Simulation summary

At the RPBE level, caesium hexafluorobismuthate (CsBiF6) in R-3 shows a volume per atom of 23.1 Å³/atom. As measured, it has a volume of 18.78 Å³/atom (diffraction).

According to PET-OMAD-S (machine-learned potential), zirconium(III) nitride (ZrN) in P63/mmc (+3% biaxial strain in the (0001) plane) has a volume per atom of 12.3 Å³/atom. Measurements on unstrained ZrN (Fm-3m) find a volume of 11.99 Å³/atom (diffraction).

At the MACE-MPA-0 (machine-learned potential) level, thorium hexaboride (ThB6) in Pm-3m (+1.6% biaxial strain in the (001) plane) shows a volume per atom of 10.1 Å³/atom. Measurements on unstrained ThB6 (Pm-3m) find a volume of 9.80 Å³/atom (diffraction).

According to r2SCAN, TiVCSi in R3m has a volume per atom of 12.2 Å³/atom.

According to PBE, In3Sb in Pmm2 (-2.4% biaxial strain in the (100) plane) has a volume per atom of 27.3 Å³/atom.

According to PBE, AlGa5N6 in P3m1 has a volume per atom of 11.6 Å³/atom.

According to r2SCAN+SOC, delafossite copper indium oxide has a volume per atom of 13.7 Å³/atom. When it is measured, the volume is 13.60 Å³/atom (diffraction).

According to vdW-DF-C09, ordered CdS0.8Se0.2 in R3m (at 6 GPa) has a volume per atom of 23.7 Å³/atom.